According to r2SCAN+rVV10, harmonic, Cu15Te8 (P3m1, trigonal) (element: Cu) has a lowest optical phonon at Γ (negative if imaginary) by r2SCAN of 39 cm⁻¹, a highest phonon at Γ without the LO shift by r2SCAN of 214 cm⁻¹, a lowest phonon among the waves that double the cell (negative if imaginary) by r2SCAN of 28 cm⁻¹, a most imaginary phonon (negative, or 0 if there is none) by r2SCAN of 0 cm⁻¹, a top of the phonon spectrum by r2SCAN of 215 cm⁻¹ and a mean phonon frequency by r2SCAN of 120 cm⁻¹. According to r2SCAN, harmonic, NaV3O7 (C2, monoclinic) (element: Na) has a lowest optical phonon at Γ (negative if imaginary) by r2SCAN of -12 cm⁻¹, a highest phonon at Γ without the LO shift by r2SCAN of 854 cm⁻¹, a lowest phonon among the waves that double the cell (negative if imaginary) by r2SCAN of -244 cm⁻¹, a most imaginary phonon (negative, or 0 if there is none) by r2SCAN of -244 cm⁻¹ and a top of the phonon spectrum by r2SCAN of 909 cm⁻¹. At the r2SCAN, harmonic level, HfAsTe (Immm, orthorhombic) shows a lowest optical phonon at Γ (negative if imaginary) by r2SCAN of 96 cm⁻¹, a highest phonon at Γ without the LO shift by r2SCAN of 189 cm⁻¹, a lowest phonon among the waves that double the cell (negative if imaginary) by r2SCAN of 58 cm⁻¹, a most imaginary phonon (negative, or 0 if there is none) by r2SCAN of 0 cm⁻¹, a top of the phonon spectrum by r2SCAN of 213 cm⁻¹ and a mean phonon frequency by r2SCAN of 140 cm⁻¹. At the r2SCAN, harmonic level, Sr3Nb2O8 (R-3m, rhombohedral) shows a lowest optical phonon at Γ (negative if imaginary) by r2SCAN of -103 cm⁻¹, a highest phonon at Γ without the LO shift by r2SCAN of 880 cm⁻¹, a lowest phonon among the waves that double the cell (negative if imaginary) by r2SCAN of -104 cm⁻¹, a most imaginary phonon (negative, or 0 if there is none) by r2SCAN of -104 cm⁻¹ and a top of the phonon spectrum by r2SCAN of 910 cm⁻¹. At the r2SCAN, harmonic level, NaHgAsO4 (Cmcm) shows a lowest optical phonon at Γ (negative if imaginary) by r2SCAN of 32 cm⁻¹, a highest phonon at Γ without the LO shift by r2SCAN of 852 cm⁻¹, a lowest phonon among the waves that double the cell (negative if imaginary) by r2SCAN of 28 cm⁻¹, a most imaginary phonon (negative, or 0 if there is none) by r2SCAN of 0 cm⁻¹, a top of the phonon spectrum by r2SCAN of 885 cm⁻¹ and a mean phonon frequency by r2SCAN of 332 cm⁻¹. At the r2SCAN, harmonic level, B20 MnSi (P213) shows a lowest optical phonon at Γ (negative if imaginary) by r2SCAN of 194 cm⁻¹, a highest phonon at Γ without the LO shift by r2SCAN of 447 cm⁻¹, a lowest phonon among the waves that double the cell (negative if imaginary) by r2SCAN of 135 cm⁻¹, a most imaginary phonon (negative, or 0 if there is none) by r2SCAN of 0 cm⁻¹, a top of the phonon spectrum by r2SCAN of 447 cm⁻¹ and a mean phonon frequency by r2SCAN of 272 cm⁻¹. In the lab, MnSi (P213) shows a highest zone-centre phonon of 452 cm⁻¹ (single crystal, 17 K, Raman scattering). At the r2SCAN, harmonic level, MgTiN2 (R-3m, rhombohedral) shows a lowest optical phonon at Γ (negative if imaginary) by r2SCAN of -49 cm⁻¹, a highest phonon at Γ without the LO shift by r2SCAN of 697 cm⁻¹, a lowest phonon among the waves that double the cell (negative if imaginary) by r2SCAN of -99 cm⁻¹, a most imaginary phonon (negative, or 0 if there is none) by r2SCAN of -99 cm⁻¹ and a top of the phonon spectrum by r2SCAN of 722 cm⁻¹. According to r2SCAN, harmonic, KRuO4 (I41/a, tetragonal) has a lowest optical phonon at Γ (negative if imaginary) by r2SCAN of 65 cm⁻¹, a highest phonon at Γ without the LO shift by r2SCAN of 906 cm⁻¹, a lowest phonon among the waves that double the cell (negative if imaginary) by r2SCAN of 44 cm⁻¹, a most imaginary phonon (negative, or 0 if there is none) by r2SCAN of 0 cm⁻¹, a top of the phonon spectrum by r2SCAN of 924 cm⁻¹ and a mean phonon frequency by r2SCAN of 324 cm⁻¹. According to r2SCAN, harmonic, W5B18P (P3m1, trigonal) has a lowest optical phonon at Γ (negative if imaginary) by r2SCAN of -138 cm⁻¹, a highest phonon at Γ without the LO shift by r2SCAN of 990 cm⁻¹, a lowest phonon among the waves that double the cell (negative if imaginary) by r2SCAN of -139 cm⁻¹, a most imaginary phonon (negative, or 0 if there is none) by r2SCAN of -139 cm⁻¹ and a top of the phonon spectrum by r2SCAN of 991 cm⁻¹. According to r2SCAN, harmonic, BiNbO4 (Pnna) has a lowest optical phonon at Γ (negative if imaginary) by r2SCAN of 19 cm⁻¹, a highest phonon at Γ without the LO shift by r2SCAN of 882 cm⁻¹, a lowest phonon among the waves that double the cell (negative if imaginary) by r2SCAN of 22 cm⁻¹, a most imaginary phonon (negative, or 0 if there is none) by r2SCAN of 0 cm⁻¹, a top of the phonon spectrum by r2SCAN of 883 cm⁻¹ and a mean phonon frequency by r2SCAN of 331 cm⁻¹. When it is measured, the highest zone-centre phonon is 894 cm⁻¹ (powder, Raman scattering at room temperature). At the r2SCAN, harmonic level, MgTi4N5 (Immm, orthorhombic) (element: N) shows a lowest optical phonon at Γ (negative if imaginary) by r2SCAN of 157 cm⁻¹, a highest phonon at Γ without the LO shift by r2SCAN of 619 cm⁻¹, a lowest phonon among the waves that double the cell (negative if imaginary) by r2SCAN of 63 cm⁻¹, a most imaginary phonon (negative, or 0 if there is none) by r2SCAN of 0 cm⁻¹, a top of the phonon spectrum by r2SCAN of 668 cm⁻¹ and a mean phonon frequency by r2SCAN of 404 cm⁻¹. At the r2SCAN, harmonic level, PbSnTe2 (P4/mmm, tetragonal) shows a lowest optical phonon at Γ (negative if imaginary) by r2SCAN of -53 cm⁻¹, a highest phonon at Γ without the LO shift by r2SCAN of 77 cm⁻¹, a lowest phonon among the waves that double the cell (negative if imaginary) by r2SCAN of -38 cm⁻¹, a most imaginary phonon (negative, or 0 if there is none) by r2SCAN of -53 cm⁻¹ and a top of the phonon spectrum by r2SCAN of 119 cm⁻¹. Experimentally, Pb0.5Sn0.5Te (alloy, cubic rocksalt, Fm-3m) has a highest zone-centre phonon of 29.04 cm⁻¹ (5 K, inelastic neutron scattering). At the r2SCAN+rVV10, harmonic level, AgSbTe (Pnma, orthorhombic) shows a lowest optical phonon at Γ (negative if imaginary) by r2SCAN of 13 cm⁻¹, a highest phonon at Γ without the LO shift by r2SCAN of 182 cm⁻¹, a lowest phonon among the waves that double the cell (negative if imaginary) by r2SCAN of 10 cm⁻¹, a most imaginary phonon (negative, or 0 if there is none) by r2SCAN of 0 cm⁻¹, a top of the phonon spectrum by r2SCAN of 187 cm⁻¹ and a mean phonon frequency by r2SCAN of 100 cm⁻¹. According to r2SCAN, harmonic, PdAl2 (Fm-3m, cubic) has a lowest optical phonon at Γ (negative if imaginary) by r2SCAN of 241 cm⁻¹, a highest phonon at Γ without the LO shift by r2SCAN of 279 cm⁻¹, a lowest phonon among the waves that double the cell (negative if imaginary) by r2SCAN of 87 cm⁻¹, a most imaginary phonon (negative, or 0 if there is none) by r2SCAN of 0 cm⁻¹, a top of the phonon spectrum by r2SCAN of 312 cm⁻¹ and a mean phonon frequency by r2SCAN of 207 cm⁻¹. At the harmonic phonons (r2SCAN, with PBEsol's Born charges) level, Gd3SbO7 (Cmcm, orthorhombic) shows a lowest optical phonon at Γ (negative if imaginary) by r2SCAN of 38 cm⁻¹, a highest phonon at Γ without the LO shift by r2SCAN of 770 cm⁻¹, a lowest phonon among the waves that double the cell (negative if imaginary) by r2SCAN of 32 cm⁻¹, a most imaginary phonon (negative, or 0 if there is none) by r2SCAN of 0 cm⁻¹, a top of the phonon spectrum by r2SCAN of 770 cm⁻¹ and a mean phonon frequency by r2SCAN of 324 cm⁻¹. According to r2SCAN+rVV10, harmonic, Ba3Ta2O7 (I4/mmm, tetragonal) has a lowest optical phonon at Γ (negative if imaginary) by r2SCAN of 67 cm⁻¹, a highest phonon at Γ without the LO shift by r2SCAN of 569 cm⁻¹, a lowest phonon among the waves that double the cell (negative if imaginary) by r2SCAN of 31 cm⁻¹, a most imaginary phonon (negative, or 0 if there is none) by r2SCAN of 0 cm⁻¹, a top of the phonon spectrum by r2SCAN of 714 cm⁻¹ and a mean phonon frequency by r2SCAN of 287 cm⁻¹. At the r2SCAN, harmonic level, Fe3Ni (P4/mmm, tetragonal) shows a lowest optical phonon at Γ (negative if imaginary) by r2SCAN of 173 cm⁻¹, a highest phonon at Γ without the LO shift by r2SCAN of 305 cm⁻¹, a lowest phonon among the waves that double the cell (negative if imaginary) by r2SCAN of -88 cm⁻¹, a most imaginary phonon (negative, or 0 if there is none) by r2SCAN of -88 cm⁻¹ and a top of the phonon spectrum by r2SCAN of 311 cm⁻¹. According to r2SCAN, harmonic, Lu5Ga3 (P63/mcm, hexagonal) has a lowest optical phonon at Γ (negative if imaginary) by r2SCAN of -44 cm⁻¹, a highest phonon at Γ without the LO shift by r2SCAN of 177 cm⁻¹, a lowest phonon among the waves that double the cell (negative if imaginary) by r2SCAN of -40 cm⁻¹, a most imaginary phonon (negative, or 0 if there is none) by r2SCAN of -44 cm⁻¹ and a top of the phonon spectrum by r2SCAN of 177 cm⁻¹. At the r2SCAN, harmonic level, TiSnF6 (Fm-3m, cubic) shows a lowest optical phonon at Γ (negative if imaginary) by r2SCAN of -30 cm⁻¹, a highest phonon at Γ without the LO shift by r2SCAN of 615 cm⁻¹, a lowest phonon among the waves that double the cell (negative if imaginary) by r2SCAN of -102 cm⁻¹, a most imaginary phonon (negative, or 0 if there is none) by r2SCAN of -102 cm⁻¹ and a top of the phonon spectrum by r2SCAN of 667 cm⁻¹. At the r2SCAN, harmonic level, Ca2Pd4As3 (I-4m2, tetragonal) shows a lowest optical phonon at Γ (negative if imaginary) by r2SCAN of 50 cm⁻¹, a highest phonon at Γ without the LO shift by r2SCAN of 277 cm⁻¹, a lowest phonon among the waves that double the cell (negative if imaginary) by r2SCAN of 25 cm⁻¹, a most imaginary phonon (negative, or 0 if there is none) by r2SCAN of 0 cm⁻¹, a top of the phonon spectrum by r2SCAN of 277 cm⁻¹ and a mean phonon frequency by r2SCAN of 142 cm⁻¹. At the r2SCAN, harmonic level, Sc2GaC (P63/mmc) shows a lowest optical phonon at Γ (negative if imaginary) by r2SCAN of 64 cm⁻¹, a highest phonon at Γ without the LO shift by r2SCAN of 539 cm⁻¹, a lowest phonon among the waves that double the cell (negative if imaginary) by r2SCAN of -19 cm⁻¹, a most imaginary phonon (negative, or 0 if there is none) by r2SCAN of -19 cm⁻¹ and a top of the phonon spectrum by r2SCAN of 616 cm⁻¹. According to r2SCAN, harmonic, HfTaC (Pnma, orthorhombic) has a lowest optical phonon at Γ (negative if imaginary) by r2SCAN of 46 cm⁻¹, a highest phonon at Γ without the LO shift by r2SCAN of 667 cm⁻¹, a lowest phonon among the waves that double the cell (negative if imaginary) by r2SCAN of 38 cm⁻¹, a most imaginary phonon (negative, or 0 if there is none) by r2SCAN of 0 cm⁻¹, a top of the phonon spectrum by r2SCAN of 667 cm⁻¹ and a mean phonon frequency by r2SCAN of 297 cm⁻¹. According to r2SCAN, harmonic, MgTiPt2 (Fm-3m, cubic) has a lowest optical phonon at Γ (negative if imaginary) by r2SCAN of 63 cm⁻¹, a highest phonon at Γ without the LO shift by r2SCAN of 304 cm⁻¹, a lowest phonon among the waves that double the cell (negative if imaginary) by r2SCAN of 35 cm⁻¹, a most imaginary phonon (negative, or 0 if there is none) by r2SCAN of -42 cm⁻¹ and a top of the phonon spectrum by r2SCAN of 329 cm⁻¹. According to r2SCAN, harmonic, La8InAl7O24 (Pm-3m, cubic) has a lowest optical phonon at Γ (negative if imaginary) by r2SCAN of -172 cm⁻¹, a highest phonon at Γ without the LO shift by r2SCAN of 870 cm⁻¹, a lowest phonon among the waves that double the cell (negative if imaginary) by r2SCAN of -162 cm⁻¹, a most imaginary phonon (negative, or 0 if there is none) by r2SCAN of -172 cm⁻¹ and a top of the phonon spectrum by r2SCAN of 938 cm⁻¹. According to r2SCAN, harmonic, SrPt3Al2 (P6/mmm, hexagonal) has a lowest optical phonon at Γ (negative if imaginary) by r2SCAN of 51 cm⁻¹, a highest phonon at Γ without the LO shift by r2SCAN of 374 cm⁻¹, a lowest phonon among the waves that double the cell (negative if imaginary) by r2SCAN of -20 cm⁻¹, a most imaginary phonon (negative, or 0 if there is none) by r2SCAN of -20 cm⁻¹ and a top of the phonon spectrum by r2SCAN of 405 cm⁻¹. At the r2SCAN, harmonic level, Hf2GeN (P63/mmc, hexagonal) shows a lowest optical phonon at Γ (negative if imaginary) by r2SCAN of 63 cm⁻¹, a highest phonon at Γ without the LO shift by r2SCAN of 526 cm⁻¹, a lowest phonon among the waves that double the cell (negative if imaginary) by r2SCAN of 40 cm⁻¹, a most imaginary phonon (negative, or 0 if there is none) by r2SCAN of 0 cm⁻¹, a top of the phonon spectrum by r2SCAN of 528 cm⁻¹ and a mean phonon frequency by r2SCAN of 227 cm⁻¹. At the r2SCAN+rVV10, harmonic level, SrRhSb (Pnma) shows a lowest optical phonon at Γ (negative if imaginary) by r2SCAN of 60 cm⁻¹, a highest phonon at Γ without the LO shift by r2SCAN of 176 cm⁻¹, a lowest phonon among the waves that double the cell (negative if imaginary) by r2SCAN of 43 cm⁻¹, a most imaginary phonon (negative, or 0 if there is none) by r2SCAN of 0 cm⁻¹, a top of the phonon spectrum by r2SCAN of 178 cm⁻¹ and a mean phonon frequency by r2SCAN of 119 cm⁻¹. According to r2SCAN+rVV10, harmonic, Th2Ge (I4/mcm, tetragonal) has a lowest optical phonon at Γ (negative if imaginary) by r2SCAN of 51 cm⁻¹, a highest phonon at Γ without the LO shift by r2SCAN of 173 cm⁻¹, a lowest phonon among the waves that double the cell (negative if imaginary) by r2SCAN of 56 cm⁻¹, a most imaginary phonon (negative, or 0 if there is none) by r2SCAN of 0 cm⁻¹, a top of the phonon spectrum by r2SCAN of 174 cm⁻¹ and a mean phonon frequency by r2SCAN of 107 cm⁻¹. At the r2SCAN, harmonic level, CuGe12Si16P3 (P1, triclinic) shows a lowest optical phonon at Γ (negative if imaginary) by r2SCAN of 79 cm⁻¹, a highest phonon at Γ without the LO shift by r2SCAN of 500 cm⁻¹, a lowest phonon among the waves that double the cell (negative if imaginary) by r2SCAN of 52 cm⁻¹, a most imaginary phonon (negative, or 0 if there is none) by r2SCAN of 0 cm⁻¹, a top of the phonon spectrum by r2SCAN of 500 cm⁻¹ and a mean phonon frequency by r2SCAN of 271 cm⁻¹. At the r2SCAN, harmonic level, Tl4Nb4O13 (Pmma, orthorhombic) shows a lowest optical phonon at Γ (negative if imaginary) by r2SCAN of -112 cm⁻¹, a highest phonon at Γ without the LO shift by r2SCAN of 852 cm⁻¹, a lowest phonon among the waves that double the cell (negative if imaginary) by r2SCAN of -97 cm⁻¹, a most imaginary phonon (negative, or 0 if there is none) by r2SCAN of -112 cm⁻¹ and a top of the phonon spectrum by r2SCAN of 858 cm⁻¹. According to r2SCAN, harmonic, La3Ag4Sn4 (Immm, orthorhombic) has a lowest optical phonon at Γ (negative if imaginary) by r2SCAN of 20 cm⁻¹, a highest phonon at Γ without the LO shift by r2SCAN of 171 cm⁻¹, a lowest phonon among the waves that double the cell (negative if imaginary) by r2SCAN of 27 cm⁻¹, a most imaginary phonon (negative, or 0 if there is none) by r2SCAN of 0 cm⁻¹, a top of the phonon spectrum by r2SCAN of 173 cm⁻¹ and a mean phonon frequency by r2SCAN of 101 cm⁻¹. At the r2SCAN, harmonic level, Ba9Y2Si6O24 (R-3, rhombohedral) shows a lowest optical phonon at Γ (negative if imaginary) by r2SCAN of 28 cm⁻¹, a highest phonon at Γ without the LO shift by r2SCAN of 1000 cm⁻¹, a lowest phonon among the waves that double the cell (negative if imaginary) by r2SCAN of -22 cm⁻¹, a most imaginary phonon (negative, or 0 if there is none) by r2SCAN of -22 cm⁻¹ and a top of the phonon spectrum by r2SCAN of 1061 cm⁻¹.